compound	symmetry	system	functional	V/N [Å³ per atom]	expt.
BiNi3S3	C2	-	r²SCAN	17.5	-
VOBr2	Immm	-	r2SCAN+rVV10	20.7	-
PdNaKTe2	Cmc21, no. 36	NM calculation	r²SCAN	32.0	-
BeSc	Pm-3m, no. 221	-	r²SCAN	16.0	-
Mn2YPN	Cmcm, no. 63	-	r²SCAN	13.9	-
Ga3Al2P3S3	Pmm2	-	r²SCAN	21.2	-
SnAuCaLi	F-43m, no. 216	-	r²SCAN	20.4	-
TiBiS2	R-3m, no. 166	-	r²SCAN	22.1	-
Al2BeHgTe5	P1, no. 1	-	r²SCAN	30.5	-
RbSeO2F	Cc, no. 9	-	r²SCAN	18.2	-
SnCaBa	P4/nmm, no. 129	-	r2SCAN+rVV10	38.3	-
ThYSb2	R-3m, no. 166	-	r²SCAN	31.1	-
SnNi4La	P-6m2, no. 187	-	GGA-PBEsol	15.8	-
Cu2Si3P5	Cm, no. 8	-	r²SCAN	17.7	-
BiPbRh2Cs	P4/nmm, no. 129	-	r²SCAN	29.6	-
GaCu2Sr	R-3m, no. 166	-	r2SCAN+rVV10	20.4	volume 20.96 Å³/atom (diffraction)